r2SCAN meta-GGA gives delta′-dititanium nitride a mean atomic volume of 12.6 Å³ per atom. In the lab, it shows a volume of 12.58 Å³/atom (diffraction).
r2SCAN+rVV10 gives TlAgTe2 (P4/nmm) a modulus of elasticity in shear of 12 GPa and an elastic modulus (E) of 33 GPa.